Computed values

When Fe₆GaGe₂ [P-62m] is calculated with r2SCAN (remark: doubtful: it relaxed to a cell whose proportions differ from the given one's by over 8%), the magnetic moment per atom is 1.71 μ_B/atom.

We ran PBEsol on FeCo [R-3m] and found that its magnetic moment per atom is 1.94 μ_B/atom. As measured, FeCo (CuZn type, Pm-3m) has a saturation moment per atom of 2.35 μB (0 K, ordered state).

When MnFe₅Al₄ [P4/mmm] is calculated with PBEsol (remark: doubtful), the magnetic moment per atom is 0.15 μ_B/atom.

When Na₂BaMnP₂O₈ [P-3m1] is calculated with PBEsol+SOC, the magnetic moment per atom is 0.36 μ_B/atom.

When V₂Ti₂O₇ [Fd-3m] (fixed Al₂Ti₂O₇ cell) is calculated with LDA, the magnetic moment per atom is 0.36 μ_B/atom.

We ran PBEsol on VPd₃ [P6₃/mmc] (+0.75% biaxial strain parallel to (0001)) and found that its magnetic moment per atom is 0.27 μ_B/atom.

When CoC₄N₂H₄Br₂ [Cmmm] (fixed CoC₄N₂H₄Cl₂ cell) is calculated with HSE06, the magnetic moment per atom is 0.08 μ_B/atom.

We ran optPBE-vdW on Fe₂AgAl₃ [P4/mmm] and found that its magnetic moment per atom is 0.11 μ_B/atom.

When Co₂Pd₃Fe₄ [C2/m] is calculated with PBEsol, the magnetic moment per atom is 1.70 μ_B/atom.

We ran SCAN+rVV10 on Ni2Cu3 [Immm] (+2% biaxial strain in the (100) plane) and found that its magnetic moment per atom is 0.17 μ_B/atom.

We ran PBEsol on TaMoIr₂Co₄ [Cmmm] and found that its magnetic moment per atom is 0.02 μ_B/atom.

When Fe2AgSe2 [I4/mmm] is calculated with revTPSS, the magnetic moment per atom is 0.89 μ_B/atom.

We ran BEEF-vdW on HoFe₃Cu₂ [P6/mmm] and found that its magnetic moment per atom is 1.76 μ_B/atom.

We ran LDA on SrCuBr₄ [I4/mcm] and found that its magnetic moment per atom is 0.00 μ_B/atom.

We ran PBEsol on GdAgSe₂ [I4₁md] (under 6 GPa) and found that its magnetic moment per atom is 1.75 μ_B/atom.

We ran PBEsol on Sr₂IrO₄ [P2/m] and found that its magnetic moment per atom is 0.14 μ_B/atom. Measurements on Sr2IrO4 (I41/acd) find a saturation moment per atom of 0.02 μB (weak ferromagnetic moment from spin canting, approximate).

We ran r2SCAN on Cr₃AgSe₈ [C2/m] and found that its magnetic moment per atom is 0.31 μ_B/atom.

When Sc₂Ti₂CdSb [I4mm] is calculated with r2SCAN+SOC, the magnetic moment per atom is 0.61 μ_B/atom.

We ran HSE06 on Cr₂Ga₂SeS₅ [Cm] (FM ordering) and found that its magnetic moment per atom is 0.60 μ_B/atom.

When UPSe [P4/nmm] (uniaxial [001] strain of +1.6%) is calculated with r2SCAN, the magnetic moment per atom is 0.83 μ_B/atom. Experiment gives unstrained UPSe (I4/mmm) a saturation moment per atom of 0.3433 μB (5 K, spontaneous moment from easy-axis magnetisation).

When YMn2GeSi [I4mm] is calculated with r2SCAN, the magnetic moment per atom is 0.95 μ_B/atom.

We ran MVS on Co₆BSn₂ [P-62m] and found that its magnetic moment per atom is 0.85 μ_B/atom.

We ran PBEsol on In2CoAu3Sn3 [P3m1] (remark: not the ground state) and found that its magnetic moment per atom is 0.18 μ_B/atom.

When L12 Ni3Ge [Pm-3m] (on the lattice of Mn3Ge) is calculated with LDA, the magnetic moment per atom is 0.00 μ_B/atom.